Calculated properties

[PET-MAD-S 1.6+D3(BJ) (machine-learned potential)] KNa2YCl6 (#148): volume = 28.7 Å³/atom
[MACE-MPA-0 (machine-learned potential)] Zr2PtNi2 (#127): volume = 16.2 Å³/atom
[PET-OMAD-S (machine-learned potential)] Sc5Ir4In (P4/mmm): volume = 17.4 Å³/atom
[rev-vdW-DF2] PbSe (Immm): volume = 29.4 Å³/atom [observed: PbSe (Fm-3m): volume 28.71 Å³/atom (diffraction)]
[HSE06 hybrid DFT] BeZnCuGaSe4 (I-4): volume = 21.0 Å³/atom
[PET-MAD-S 1.6 (machine-learned potential)] LaPtInGa2 (#129): volume = 21.5 Å³/atom
[WC] MgAs4 (#14): volume = 23.1 Å³/atom [observed: MgAs4 (P41212): volume 22.91 Å³/atom (diffraction)]
[PET-OMAD-S+D3(BJ) (machine-learned potential)] InAl2Se3 (#12): volume = 24.4 Å³/atom